{"compound": "monoclinic SrCa3Cd2O6", "space_group": "C2/m", "system": "(131) facet", "method": "the study of adsorption in HSE06 (starting from r²SCAN's structures)", "remark": "at this coverage", "adsorption energy of H by HSE06 [eV]": 0.22}
{"compound": "Zn4SeS3", "space_group": "P-43m", "method": "r²SCAN+rVV10", "bulk modulus [GPa]": 78}
{"compound": "hexagonal Hf2N3H2", "space_group": "P63/mmc", "method": "r²SCAN+D4", "bulk modulus [GPa]": 84}
{"compound": "orthorhombic Ni8Zn3GeSi12", "space_group": "Imm2", "method": "r²SCAN", "shear modulus [GPa]": 62, "Young's modulus [GPa]": 165}
{"compound": "orthorhombic Ga5Cr7O17", "space_group": "Cmcm", "method": "r²SCAN+U", "volume [Å³/atom]": 11.9}
{"compound": "RaNi2P4", "space_group": "Immm", "system": "(112) surface, no spin", "method": "r²SCAN", "surface energy [J/m2]": 0.82}
{"compound": "KGdSiO4", "space_group": "Pnma", "method": "r²SCAN", "volume [Å³/atom]": 14.9}
{"compound": "KAcN2H2", "space_group": "R-3m", "method": "DD-r²SCANH with spin-orbit coupling", "theoretical band gap [eV]": 3.59}
{"compound": "tetragonal Sc5Hf2Ta3Os10", "space_group": "I4/mmm", "system": "(114) facet", "method": "r²SCAN", "surface energy [J/m2]": 3.17}
{"compound": "rhombohedral thallium hexafluoroantimonate", "space_group": "R-3", "method": "HSE06", "theoretical band gap [eV]": 5.69}
{"compound": "Cs6PdI4", "space_group": "R-3c", "method": "HSE06", "theoretical least direct gap [eV]": 1.76, "theoretical band gap with spin-orbit coupling [eV]": 1.74}
{"compound": "orthorhombic Na2MgO2", "space_group": "Immm", "method": "r²SCAN", "density [g/cm³]": 2.44, "energy above competing phases [meV/atom]": 170, "cohesive energy [eV/atom]": 3.74}
{"compound": "rhombohedral Cu3S2", "space_group": "R-3m", "method": "PBEsol", "bulk modulus [GPa]": 32}
{"compound": "Mg2HgZn2S5", "space_group": "C2", "method": "r²SCAN+rVV10", "energy of formation [eV/atom]": -1.08}
{"compound": "Ge2Si3", "space_group": "P41212", "method": "r²SCAN", "electronic permittivity by r2SCAN": 13.05}
{"compound": "BaAl2ZrO6", "space_group": "C2/c", "method": "r²SCAN", "shear modulus [GPa]": 44, "Young's modulus [GPa]": 115}
{"compound": "zinc-blende beryllium telluride", "system": "(110) facet", "method": "r²SCAN+rVV10", "surface energy [J/m2]": 0.59}
{"compound": "B2 MgTl", "space_group": "Pm-3m", "system": "(211) facet", "method": "r²SCAN", "surface energy [J/m2]": 0.50}
{"compound": "monoclinic CaYSi2Te6", "space_group": "P21", "system": "(11-1) facet", "method": "r²SCAN+rVV10", "surface energy [J/m2]": 0.37}
{"compound": "trigonal NaCaAlTeO6", "space_group": "P312", "method": "r²SCAN+rVV10", "net moment [μB/atom]": 0.00}
{"compound": "monoclinic PbTi3O7", "space_group": "P21/m", "method": "r²SCAN", "electronic permittivity by r2SCAN": 5.94}
{"compound": "tetragonal ZnIn2SnSb4", "space_group": "I-42m", "method": "r²SCAN+rVV10", "density [g/cm³]": 5.68, "energy above competing phases [meV/atom]": 6, "cohesive energy [eV/atom]": 2.82}
{"compound": "Hg12Zn6MoO17", "space_group": "Cm", "method": "r²SCAN", "volume [Å³/atom]": 16.9}
{"compound": "CuZn23O24", "space_group": "C2/m", "system": "(201) surface", "method": "r²SCAN", "surface energy [J/m2]": 1.02}
{"compound": "TlPb2BiTe4", "space_group": "P4/mmm", "method": "r²SCAN+rVV10", "density [g/cm³]": 8.27, "energy above competing phases [meV/atom]": 71, "cohesive energy [eV/atom]": 2.99, "states at Fermi level [per eV per atom]": 0.18}
{"compound": "tetragonal Li3CuO2", "space_group": "I-42d", "method": "r²SCAN", "energy of formation [eV/atom]": -1.44}
{"compound": "hexagonal ordered Ge0.2Si0.8C", "space_group": "P63mc", "method": "r²SCAN", "electronic permittivity by r2SCAN": 6.76}
{"compound": "tetragonal MoO(PO4)", "space_group": "P4/n", "method": "r²SCAN", "shear modulus [GPa]": 47, "Young's modulus [GPa]": 109}
{"compound": "YNi3", "space_group": "R3m", "method": "r²SCAN", "largest atomic moment [μB]": 0.63, "magnetisation [T]": 0.13, "size of the spin polarisation at Fermi level [%]": 56, "lead of parallel spins over the best other order [meV per magnetic atom]": 34.5, "experiment": "YNi3 (R-3m): ordered moment 0.065 μB (for Ni, neutron diffraction), saturation moment per atom 0.04 μB"}
{"compound": "monoclinic CaMg2AsP", "space_group": "P2/c", "method": "r²SCAN", "hole mass in the heaviest direction [mₑ]": 1.19, "holes' distance to the next band at their edge [eV]": 0.14, "holes' least distance to the next band, among the states near their edge [eV]": 0.06, "distance from the holes' edge to the other spin's [eV]": 0.00}
{"compound": "orthorhombic Ga2Al2GeSb2Te", "space_group": "P222", "method": "r²SCAN", "static permittivity that screens a point charge": 14.1}
{"compound": "trigonal Li5InTe3", "space_group": "P-3m1", "method": "r²SCAN+rVV10", "net moment [μB/atom]": 0.00}